First-principles data

With revPBE+D3, we obtain for orthorhombic EuBiW₂O₉ (space group Pnma) a lattice parameter along the a axis of 32.637 angstrom, a b-axis length of 5.693 angstrom and a c-axis lattice parameter of 4.002 angstrom. Measurements on it find a = 32.295, b = 5.652, c = 3.985 Å (293 K, diffraction, on the paper's own axes).
With B3LYP, we obtain for tetragonal Tl₄CdI₆ (space group P4/mnc) (remark: it relaxed far from the starting structure) a lattice parameter along the a axis of 9.962 angstrom and a c-axis lattice parameter of 10.215 angstrom. Experimentally, it has a = 9.229, c = 9.605 Å (293 K, diffraction).
Calculations on ThSi2-type BaGe₂ with PBE yield a lattice parameter along the a axis of 4.815 angstrom and a c-axis lattice parameter of 14.865 angstrom. Measurements on BaGe2 (I41/amd) find a = 4.769, c = 14.737 Å (diffraction).
Calculations on monoclinic AuSe (space group C2/m) with MS2 yield a volume per atom of 24 Å³ per atom. As measured, it has a volume of 23.02 Å³/atom (diffraction).
Calculations on Na2Ti2Sb2O (space group I4/mmm) with HSE06 yield a volume per atom of 21 Å³ per atom. In experiments on it, the volume is 20.40 Å³/atom (diffraction).
With r2SCAN, we obtain for MnP-type CoP a cohesive energy per atom of 4.56 eV atom⁻¹.
Calculations on cubic Eu (space group Im3̄m) with vdW-DF3-opt2 yield a C33 of 21.0 GPa, a C44 of 19.6 GPa and a C66 of 19.6 GPa.
Calculations on Cr₂GeC MAX phase with revTPSS yield a B0 of 200 GPa. Experiment gives it a bulk modulus of 182 GPa (MAX phase).
With r²SCANh, we obtain for cubic Gd₂O₃ a net magnetic moment μ of 0.0 μ_B/atom.
With evGW0, we obtain for rock-salt RbBr (space group Fm3̄m) (lattice parameters and atomic positions from r2SCAN+rVV10) a calculated direct gap Eg^dir of 7.73 eV. In experiments on it, the band gap is 7.4 eV (rocksalt).
Calculations on strontianite (SrCO3) (space group Pnma) with r²SCAN+D4 yield a B0 of 67 GPa. When it is measured, the bulk modulus is 64 GPa (Brillouin scattering).
With revTPSS, we obtain for trigonal SrBi₂O₆ (space group P3̄1m) a volume per atom of 16 Å³ per atom. Experiment gives it a volume of 15.77 Å³/atom (diffraction).